Computed values

GeO4Ti [Cmmm] / GGA-PBEsol / theoretical energy band gap: 1.2 eV
Ba3O9Ti2Zr [Amm2] / GGA-PBE / V/N: 14 Å3/atom
SSnTe, 2D slab, at the lattice parameters of WSTe / GGA-PBE / avg. NN distance rNN: 2.644 angstrom / distance between the outermost atomic planes: 7.565 angstrom / mean distance d_avg of the 6 nearest atoms from the Sn site: 2.982 angstrom
YMoSe3 [P3m1], +3.6% biaxial strain in the (0001) plane, other dimensions held / PBE+D3(BJ) / magnetic moment: 0.4 Bohr magnetons per atom
rock-salt tantalum carbide [Fm-3m], biaxially strained by +0.75% in the (110) plane / GGA-PBEsol / density of states within about 0.2 eV of the Fermi energy: 0.314 states/eV per atom / Fermi velocity averaged over the Fermi surface: 9.517 10⁵ m/s / average in-plane stress (tensile positive): 4.819 GPa
O8Ru2TiW [P2/m] / PET-MAD-S 1.6 (machine-learned potential) / V/N: 11 Å3/atom
Mn2PtNi9 [P4/mmm] / RPBE / theoretical energy band gap: 0.0 eV
F14Ni3Sr4 [P-62m] / PBE+U / maximum local spin moment: 1.840 Bohr magnetons
BCsSe3 [P2_1/c] / GGA-PBEsol / a-axis lattice constant: 7.523 angstrom / cell length b: 12.68 angstrom / c lattice constant: 6.167 angstrom / mass density: 4.463 g/cm³ / avg. NN distance rNN: 2.360 angstrom / interaxial angle β in the conventional cell: 105.6 deg; vs experiment: a = 7.57, b = 12.791, c = 6.171 Å (X-ray diffraction, on the paper's own axes)
GdInPt4 [F-43m], biaxially strained by +1.5% in the (001) plane / CHGNet 0.3.0 (machine-learned potential) / strain-induced change in total energy: 2.253 meV per atom / average in-plane stress (tensile positive): 1.249 GPa
MgTe2Zn [P3m1] / GLLB-SC / hole effective mass (harmonic mean over directions): 0.362 m_e
La4O12Si2Zr [R-3], -2.4% (0001) biaxial strain, out-of-plane dimension fixed / HSE06@PBE / theoretical energy band gap: 6.1 eV
aluminum nitride / HSE06@PBE / theoretical energy band gap: 5.5 eV; vs experiment: band gap 6.2 eV (2H, direct)
FeTaP2I2 [P-6m2] / vdW-DF-cx / magnetic moment: 0.2 Bohr magnetons per atom
cadmium metaphosphate [C2/m] / WC (remark: doubtful) / hole effective mass (harmonic mean over directions): 1.794 m_e
PZT 50/50 [Pmm2] / GGA-PBE / V/N: 14 Å3/atom
ReRu [P-3m1] / SevenNet-l3i5 (machine-learned potential) / V/N: 14 Å3/atom
B2C2Cd3Pb3 [P-6m2], at the lattice parameters of Cd3B2Sn3C2 / DFT-LDA / density of states within about 0.2 eV of the Fermi energy: 0.385 states/eV per atom
AlCNbTi [P-6m2], uniaxially strained by +1% along [0001] / GGA-PBEsol (remark: without LO-TO splitting) / highest optical phonon frequency at Γ: 658 1/cm
Fe6GaSb [P-6m2], ferromagnetically ordered / r²SCAN (remark: doubtful: it includes the strain energy of another functional's geometry) / formation enthalpy: 0.0 eV/atom
AgCsF3 [I4/mcm], -3.6% (100) biaxial strain, out-of-plane dimension fixed / r²SCAN / density of states within about 0.2 eV of the Fermi energy: 0.201 states/eV per atom / strain-induced change in total energy: 23.97 meV per atom / average in-plane stress (tensile positive): -6.205 GPa
Zr4AgCu [C2/m] / GGA-PBEsol / theoretical energy band gap: 0.0 eV
CrTaO4 [I41md], +3% biaxial strain in the (001) plane / GGA-PBEsol / theoretical energy band gap: 0.8 eV; vs experiment: unstrained CrTaO4 (alloy, P42/mnm): band gap 2.82 eV (UV-vis diffuse reflectance)
Al2Cu [I4/mmm], +2% uniaxial strain along [100] / EAM (force field) / strain-induced change in total energy: 3.227 meV per atom / longitudinal stress in uniaxial tension (+) or compression (−): 3.781 GPa
CCd4I4 [I4/mmm] / SevenNet-l3i5 (machine-learned potential) (remark: without LO-TO splitting) / highest optical phonon frequency at Γ: 399 1/cm
alpha-tin [Fd-3m] / DFT-LDA (remark: without LO-TO splitting) / highest optical phonon frequency at Γ: 187 1/cm; vs experiment: Sn (alpha (diamond cubic), Fd-3m): highest zone-centre phonon 196.7 cm⁻¹ (film, 300 K, Raman mapping)
O6PbSrZr2 [Cmmm] / HSE06@PBE / theoretical direct band gap: 4.212 eV
Cl6Mg2Zn [C2/m], at the lattice parameters of Mg2CdCl6 / PBEsol+D3(BJ) / theoretical energy band gap: 4.2 eV
NaCl-type tin selenide / GGA-PBE / bulk modulus K: 49 GPa; vs experiment: SnSe (alpha-SnSe, GeS type, orthorhombic Pnma): bulk modulus 31.1 GPa (synchrotron powder XRD in DAC)
Li2NbO6Ta [C2], biaxially strained by +0.5% in the (100) plane / GGA-PBEsol / a-axis lattice constant: 5.031 angstrom / cell length b: 9.643 angstrom / c lattice constant: 5.070 angstrom / mass density: 5.299 g/cm³ / avg. NN distance rNN: 1.977 angstrom / smallest first-neighbour distance of tantalum: 1.957 angstrom
LiCoRe2O8 [C2/c] / PBE+U / formation enthalpy: -2.0 eV/atom
MgCdZn2Te4 [P-4m2] / PBE+D3 / electron effective mass: 0.11 m_e